ThRhSb [No. 216] | HSE06 | calculated least direct gap: 1.65 eV
Be₂Al₂CSe₂S [No. 25] | HSE06 | calculated least direct gap: 2.81 eV
CaHf₄TiCo₄PtSb₆ [No. 156] | HSE06 | calculated least direct gap: 1.05 eV
Be2Si9S20 [I-42m] | HSE06 | calculated least direct gap: 4.03 eV | density: 2.03 g/cm³ | energy above competing phases: 37 meV/atom
ordered Ga₀.₅Al₀.₅GeSi₂Te [No. 160] | HSE06 | calculated least direct gap: 1.49 eV
orthorhombic BiB₃O₆ | HSE06 | calculated least direct gap: 5.46 eV
Mg₄GeS₅ [No. 166] | HSE06 | calculated least direct gap: 2.65 eV
AgCu₂VSe₄ [No. 111] | HSE06 | calculated least direct gap: 1.93 eV
NaTiOF₃ [No. 14] | r2SCANh | calculated least direct gap: 4.12 eV | density: 3.14 g/cm³ | energy above competing phases: 36 meV/atom
La₃AlPo₆ [No. 36] | HSE06 | calculated least direct gap: 1.56 eV
SmHS [No. 194] | r2SCANh (remark: 4f levels left out) | calculated least direct gap: 3.00 eV
Tl₆PbBr₈ [No. 148] | HSE06 | calculated least direct gap: 3.66 eV
SrPdO₃ [No. 62] | HSE06 | calculated least direct gap: 1.29 eV | calculated band gap with spin-orbit coupling: 1.28 eV
rhombohedral YOF [R-3m] | HSE06 | calculated least direct gap: 6.64 eV; vs experimental value: band gap = 7.2 eV (powder)
LiInSn₂P₄ [No. 82] | r²SCAN | calculated least direct gap: 1.33 eV
ZnAlBiTe [No. 160] | HSE06 | calculated least direct gap: 1.03 eV
double perovskite Sr₂AlTaO₆ | PBE0 | calculated least direct gap: 6.04 eV | calculated band gap with spin-orbit coupling: 5.94 eV | density: 6.76 g/cm³ | energy above competing phases: -40 meV/atom
LiGaGeO₄ [No. 146] | HSE06 | calculated least direct gap: 5.18 eV | calculated band gap with spin-orbit coupling: 5.18 eV | density: 4.04 g/cm³ | energy above competing phases: -41 meV/atom
PbSnGeTe₃ [No. 8] | HSE06 | calculated least direct gap: 0.93 eV
PbSn₂GeTe₄ [No. 8] | HSE06 | calculated least direct gap: 0.74 eV
K2TiZnSi2 [P-4m2] | r2SCANh | calculated least direct gap: 1.33 eV | density: 2.75 g/cm³ | energy above competing phases: 156 meV/atom
MgS [F-43m] | HSE06 | calculated least direct gap: 4.52 eV | density: 2.06 g/cm³ | energy above competing phases: 22 meV/atom; vs experimental value: MgS (cubic, Fm-3m): density = 2.68 g/cm³ (298 K)
Ba3RuH6O [P4/mbm] | r²SCAN | calculated least direct gap: 2.52 eV
HfAlCN [P3m1] | HSE06 | calculated least direct gap: 3.10 eV
Tl2AlTi(AsO4)3 [P213] | HSE06 | calculated least direct gap: 4.38 eV
BiInSe [No. 62] | HSE06 | calculated least direct gap: 1.14 eV
Na₃AgAu₂Se₃ [No. 62] | r2SCANh | calculated least direct gap: 2.47 eV | calculated band gap with spin-orbit coupling: 2.22 eV | density: 5.73 g/cm³ | energy above competing phases: 5 meV/atom
NaMoO₂ [No. 2] | HSE06 | calculated least direct gap: 2.00 eV | density: 5.98 g/cm³ | energy above competing phases: 37 meV/atom
La₄Si₂O₇Te₃ [No. 141] | r2SCANh | calculated least direct gap: 2.79 eV | calculated band gap with spin-orbit coupling: 2.63 eV | density: 6.06 g/cm³ | energy above competing phases: 58 meV/atom
Fe2Mo3O8 [P63mc] | r2SCANh | calculated least direct gap: 1.14 eV | calculated band gap with spin-orbit coupling: 1.13 eV | density: 6.11 g/cm³ | energy above competing phases: -34 meV/atom; vs experimental value: band gap = 1.08 eV (300 K, ellipsometry), density = 6.02 g/cm³ (kamiokite, X-ray density from cell)
BeAlF5 [C2/c] | HSE06 | calculated least direct gap: 10.72 eV
Mg₂Ti₂KrF₁₄ [No. 2] | HSE06 | calculated least direct gap: 5.20 eV